Computed values

Compound; Space group; Method; Remark; Bulk modulus [GPa]; measured
Zn4Se2STe; Pm; r2SCAN+D3(BJ); -; 66; -
Mn4S5O3; Pm; PET-OMat-S (machine-learned potential); not the ground state; 45; -
ordered PdGe0.5Si0.5; Pmn21; PET-OMat-S (machine-learned potential); -; 135; -
Ni2PtFe; Pmmm; EAM (force field); -; 188; -
CoNiGeSi; Pmm2; PET-OMat-S (machine-learned potential); doubtful: it relaxed to a cell whose proportions differ from the given one's by over 8%; 164; -
Mg2SnSiN4; I-4; PET-MAD-S 1.6+D3(BJ) (machine-learned potential); -; 154; -
Hg5Zn4S3Te6; P1; PET-OMat-S (machine-learned potential); -; 41; -
ordered Sc0.5Al0.5N; Pmmn; PET-OMat-S+D3(BJ) (machine-learned potential); -; 232; -
ScLu3Gd4O12; P-1; SevenNet-l3i5 (machine-learned potential); -; 150; -
ordered InAl0.5Ga0.5S3; R3; GGA-PBE; -; 79; -
Cs4HFI2; Cmmm; GGA-PBE; -; 9; -
NiPdFe; Imm2; EAM (force field); -; 156; -
NiMg3K4F12; Im-3m; PET-OMat-S+D3(BJ) (machine-learned potential); -; 73; -
Mg2Zn3O5; R3m; rigid-ion Morse (force field); -; 138; -
Sn6CuAu5; P-3m1; PET-OMAD-S (machine-learned potential); -; 85; -
BiPt4La4Sb3; P-43m; GGA-PBEsol; -; 94; -
Cu3InO2; R-3m; SevenNet-l3i5 (machine-learned potential); -; 53; -
ordered Zn0.25Cd0.75S0.75Se0.25; Amm2; GGA-PBE; -; 54; -
BeGeAsP; Pm; PET-OMat-S (machine-learned potential); -; 71; -
Au; Fm-3m; EAM (force field); -; 146; bulk modulus = 173.2 GPa (298 K, isothermal)
AlScGa2O6; Cm; SevenNet-l3i5 (machine-learned potential); -; 153; -
Co2NiFe; P4/mmm; EAM (force field); -; 161; -
rock-salt PbSe; -; r²SCAN; -; 51; bulk modulus = 47.9 GPa (rock salt, 298 K, high-pressure neutron powder diffraction)
ordered Sc0.8In0.2N; I4/mmm; PET-OMat-S (machine-learned potential); -; 184; -
ordered AgCd0.5Hg0.5AsS3; P1; PET-OMat-S (machine-learned potential); -; 27; -
Ga2CdNa; Fm-3m; GGA-PBE; -; 34; -
WP2; P-6m2; r²SCAN; -; 160; WP2 (Cmc21): bulk modulus = 234 GPa (equation-of-state fit to compression data)
ordered Mg0.2Zn0.8O; R3m; GGA-PBE; -; 126; -
GaAlS3; R3c; GGA-PBEsol; -; 99; -
SnSi7Ge3C5; Cm; MACE-MPA-0 (machine-learned potential); -; 116; -
AgPdRb2F6; I4/mmm; PET-MAD-S 1.6 (machine-learned potential); -; 62; -
Ga2BP3; Pm; SevenNet-0+D3(BJ) (machine-learned potential); -; 92; -